Computed values

Compound; Space group; Case; Functional; Calculated band gap E_g [eV]; measured
orthorhombic Cs4PbMnTe4; I222; -; DFT (PBE); 1.76; -
tetragonal RbLiSe; P4/nmm; -; HSE06 hybrid DFT; 3.38; -
tetragonal K3AgS2; P4_2/mcm; -; HSEsol; 3.05; -
CaY2O4; Cmcm; -; HSE06 hybrid DFT; 4.72; -
monoclinic ordered Cs0.2Rb0.8F; C2/m; -; r2SCAN meta-GGA; 5.23; -
triclinic Hg2CdO2(SO4); P-1; -; HSE06 hybrid DFT; 3.10; -
orthorhombic ordered U2Zr0.5Ti0.5; Pmmm; -; DFT (PBE); 0.00; -
monoclinic FeAu(CN)3; Cm; -; r2SCAN meta-GGA; 0.40; -
cubic ZrNCl; P2_13; -; HSE06 hybrid DFT; 3.65; ZrNCl (R-3m): band gap 3.0 eV
rhombohedral La4GeTeS2Br2; R3m; start: r²SCAN; GW (G0W0@r2SCAN); 0.85; -
orthorhombic RbSnSb; Imm2; -; HSE06 hybrid DFT; 0.94; -
rhombohedral KPF6; R-3; -; HSE06 hybrid DFT; 10.08; -
SrLa2F8; P4/mmm; -; r2SCANh; 8.60; -
RbTlCl4; I41/a; -; HSE06 hybrid DFT; 3.80; -
tetragonal LuSeF; P4/nmm; -; HSE06 hybrid DFT; 1.97; -
cubic ZrOS; P2_13; -; r2SCAN meta-GGA; 2.84; -